First-principles data

alpha-GeSe in Pnma, sheet, 2 layers by rev-vdW-DF2 => IP 4.70 eV; vs observed: GeSe (orthorhombic (GeS-type, Pnma)): ionisation energy 5.47 eV (photoemission)
ordered Zn0.5Cd0.5Al2Se4 in C2 by r²SCAN => mean atomic volume 25.1 Å³ per atom
FeMoSi2 (100) in P2_1, 14.0 Å thick by PBEsol => density of states within about 0.2 eV of the Fermi energy 0.826 states/eV per atom, spin polarisation near the Fermi level -1.52 %, highest spin magnetic moment among all atomic sites 1.488 μ_B
Fe3PtPdNi in Amm2, (010) surface, 3.7 Å film by EAM (force field) => surface energy 2.08 J/m²
CsRbAgSbCl6 in F-43m by PBEsol => K_0 31 GPa
W3Ru3AlSi2 in P-62m by r²SCAN => density of states within about 0.4 eV of the Fermi energy 0.765 states/eV per atom
Sb2Se2Te in R3m, freestanding sheet, 2 layers thick by LDA (remark: doubtful) => electron affinity χ 4.49 eV
ordered In0.5Ga0.5As (11-20) in P3m1, 10.3 Å thick by BLYP => calculated E_g 0.98 eV; vs observed: In0.5Ga0.5As (alloy, F-43m): band gap 0.72 eV (polycrystal, 300 K, direct, n = 5e16 to 2.5e18 cm-3, photoconductivity)
ordered Si0.5Ge2.5N4 in R-3m by LDA => hole effective mass m_h* harmonically averaged over directions 0.754 m₀
HfZr2N3 in P-3m1, Nb at the Zr position (site 1 of 2), with 8.33% niobium by revPBE => density of states within about 0.4 eV of the Fermi energy 0.274 states/eV per atom
body-centered tetragonal ZnO by HSE06@PBE => calculated direct band gap 2.475 eV; vs observed: ZnO (P63mc): band gap 3.37 eV (300 K)
ordered GaP0.5As0.5 in Cm, neutral vacancy on the P sublattice, in-plane biaxial strain of -0.75%, (11-20) orientation (pseudocubic {110}), 36-atom simulation cell by r²SCANh (remark: doubtful) => net spin magnetic moment per cell 1 μ_B
CaAl2C2 in P2/m by PET-MAD-S 1.6 (machine-learned potential) => mean atomic volume 14.6 Å³ per atom
IrCo2Ni, (100) film, about 10 Å thick ({100} on the underlying tetragonal axes), with Al for the outermost Co by r²SCAN => net spin moment 0.99 μ_B/atom
NiAl4 in R-3m by PBE => cell parameter a 2.837 angstrom, lattice constant c 32.16 angstrom
ZrWMo2Si4 in Pmm2 by optB88-vdW => density of states within about 0.4 eV of the Fermi energy 0.569 states/eV per atom
ThGeSe in I4/mmm by SCAN => density of states within about 0.4 eV of the Fermi energy 0.187 states/eV per atom
Ga2SbAs in P-4m2, neutral Sb vacancy, 32-atom cell by PBE+D3 => calculated ε(lowest unoccupied) − ε(highest occupied) 0.000 eV
Si2CGe (11-20) in R3m, 6.7 Å thick by PBE+D3(BJ) (remark: doubtful) => density of states within about 0.2 eV of the Fermi energy 0.314 states/eV per atom
Hg2GeO4 in Fddd, freestanding sheet, 2 layers thick by PBE+D3(BJ) => m_e* 0.65 m₀
WCr2P3 (11-20) in P-6m2, 9.3 Å thick by r²SCAN (remark: doubtful) => E_vac − E_F 4.66 eV
Al4SiO8 in C2/m by MACE-MPA-0 (machine-learned potential) => Voigt–Reuss–Hill shear modulus 107.3 GPa, E_Hill 270.2 GPa, Poisson's ratio (Voigt–Reuss–Hill average) 0.259, polycrystalline longitudinal sound velocity 9.794 km s⁻¹, isotropic aggregate V_S 5.584 km s⁻¹, θ_D from elastic constants 863.4 K
GaAlPSb in R3m, C substituting for P, 1 in 7 by LDA (remark: doubtful: it includes the strain energy of another functional's geometry) => ΔE_sub 2.46 eV
ordered KCl0.5Br0.5 (110) in P4/mmm, 13.1 Å thick by PBE => calculated E_g 4.58 eV
ordered InAs0.5Sb0.5 (11-20) in P3m1, 6.7 Å thick by r²SCAN => surface energy 0.44 J/m²
WMo3N4 in P-3m1, neutral Mo vacancy (site 2 of 2), 32-atom cell by PBE => average outward movement of the atoms coordinating the defect site 0.004 angstrom, largest host-atom relaxation distance 0.098 angstrom
NbCu2 in Fd-3m, Fe substituting for Cu, 1 in 16 by PBEsol => cell parameter a 6.831 angstrom, average distance from the impurity site to the 6 nearest atoms 2.441 angstrom, relative change in volume per atom -0.322 %
GaAl2Sb3 (11-20) in P3m1, 8.8 Å thick by PBE => calculated E_g 0.75 eV
Cu3Sn (0001) in P6_3/mmc, 6.3 Å thick by LDA => surface energy 1.27 J/m²
ordered ZnS0.8Se0.2 (11-20) in R3m, 5.7 Å thick by PET-OMat-S (machine-learned potential) => surface energy 0.39 J/m²
beta-NiMn (110), 8.1 Å thick by PBEsol => E_vac − E_F 4.69 eV
Zr3TiPt4Si4 in Pm, Ni substituting for Pt (site 4 of 4), 1 in 8 by r²SCAN => cell parameter a 6.549 angstrom, lattice parameter b 3.870 angstrom, lattice constant c 7.473 angstrom, average distance from the impurity site to the 12 nearest atoms 2.767 angstrom, relative change in volume per atom -1.170 %